Computed values

Compound  Symmetry  Case  Functional  Remark  Photon energy at which the absorption coefficient reaches 10 μm⁻¹ [eV]  Reflectance at 589 nm [%]  n at 589 nm  Optical constant k at λ = 589 nm  n at 193 nm  Optical constant k at λ = 193 nm  lab value
PbCsI3  Cmcm, No. 63  under biaxial strain of +1.6% in the (001) plane  PBEsol  -  2.602  21.99  2.766  0.003  1.818  1.202  unstrained PbCsI3 (phase not stated): refractive index = 2.46 (at 435 nm)
Zn2Be2STe3  Pmm2, No. 25  -  B1WC  -  3.602  21.91  2.760  0.000  2.203  2.671  -
chalcopyrite AlCuS2  -  under biaxial strain of -2% in the (110) plane  HSE06  -  4.206  17.93  2.469  0.000  2.332  1.179  unstrained AlCuS2 (chalcopyrite, I-42d): refractive index = 2.4
MoSe2  P-6m2  -  PBEsol  -  1.933  42.22  4.573  0.773  1.117  2.071  MoSe2 (2H, P63/mmc): refractive index = 3.26 (at 400 nm, Kramers-Kronig reflectivity)
PF3  Ama2, No. 40  -  HSE06+D3  -  7.559  2.469  1.373  0.000  1.550  0.000  -
TlHgF3  Pm-3m  -  WC  -  3.512  12.79  2.114  0.000  2.073  0.741  -
PbSiO3  Pmmn, No. 59  -  r2SCANh  -  5.145  11.88  2.052  0.000  2.529  1.046  PbSiO3 (monoclinic): refractive index = 1.961 (at 589 nm, anisotropic crystal)
NiGa2O4  Imma  -  HSE06  -  4.280  11.91  2.054  0.000  2.680  0.516  -
WTa2O8  P1, No. 1  lattice fixed to that of V2WO8  r2SCAN  -  3.490  17.12  2.411  0.036  2.025  1.309  -
AgBaPO4  I-4, No. 82  -  PBEsol  -  5.484  8.101  1.796  0.000  2.084  0.708  -
MgTe  P42/mnm  +1% uniaxial strain along [100]  HSE06  -  4.195  15.66  2.310  0.000  2.172  2.129  -
SnMgSi2O7  C2, No. 5  lattice fixed to that of MgTiSi2O7  PBEsol  -  5.251  8.570  1.828  0.000  1.933  0.371  -
NaFr3BrCl3  Amm2, No. 38  -  mBEEF  -  6.029  5.608  1.621  0.000  1.949  0.244  -
LiNaCs4B2P4  Cm, No. 8  -  v2-sregTM  -  2.228  27.39  3.188  0.159  1.697  1.159  -
GaZn2AgO4  Aem2, No. 39  -  PBEsol  doubtful: it relaxed to a cell whose proportions differ from the given one's by over 8%  2.295  14.96  2.157  0.423  2.083  0.736  -
Ta2YLaO8  P2, No. 3  -  HSE06  -  6.071  12.10  2.067  0.000  2.955  0.414  -
Sc2BaTe4O12  P-1, No. 2  -  HSE06  -  5.038  10.30  1.945  0.000  2.423  0.799  -
TiGa2O5  Cmcm, No. 63  -  r2SCAN  -  3.926  13.78  2.181  0.000  2.611  0.934  -
Mg2BeSeTe2  Imm2, No. 44  under biaxial strain of -2.4% in the (010) plane  PBEsol  -  3.438  23.28  2.864  0.037  1.650  2.432  -
Al2GaN3  Imm2, No. 44  -  r2SCAN  -  4.943  13.84  2.185  0.000  2.920  0.669  Al2GaN3 (alloy, P63mc): refractive index = 2.174 (film, in the basal plane, prism coupling at 632.8 nm)
Ga3Y5N8  C222, No. 21  -  DD-RSH-CAM  -  3.084  24.59  2.968  0.002  2.457  1.391  -
Hf2TeOH2Br2  Pm, No. 6  -  rev-vdW-DF2  -  1.976  27.46  3.029  0.686  1.868  1.723  -
Ba5Sb2OSe  P4/mmm, No. 123  -  r2SCAN+D4  -  1.797  29.95  3.186  0.820  1.379  1.746  -
GaBr2  C2/m, No. 12  1.5 GPa  evGW0@PBEsol  -  4.708  11.64  2.036  0.000  2.324  0.691  -
Ca2Ga2O5  Ima2  -1.2% uniaxial strain along [010]  HSE06  -  5.551  8.837  1.846  0.000  2.142  0.253  -
HgCdBe6S8  F-43m, No. 216  -  r2SCAN  -  3.826  18.47  2.507  0.000  3.520  1.348  -
Al2SiO5  Pnnm, No. 58  4 GPa  HSE06  -  8.883  5.088  1.583  0.000  1.695  0.000  Al2SiO5 (andalusite, Pnnm) at ambient pressure: refractive index = 1.64 (at 589 nm, single value)
NbBi2KO6  R3, No. 146  -  TASK  -  4.151  14.37  2.221  0.000  2.315  1.409  -
Hf2TeSeH2Br2  Pm, No. 6  -  HSE06+D3  -  2.775  24.34  2.947  0.000  2.344  1.827  -
BaSb2Nb2O9  I4/mmm  -  r2SCAN+D3(BJ)  -  3.444  21.19  2.706  0.001  1.808  1.885  -
Ge2SeTe  Cm, No. 8  -  r2SCAN+rVV10  -  1.406  49.94  5.232  1.722  0.956  2.179  -
NaBrF2  R-3m, No. 166  -3.6% (0001) biaxial strain, out-of-plane dimension fixed  DD-RSH-CAM  -  9.335  4.158  1.512  0.000  1.639  0.002  -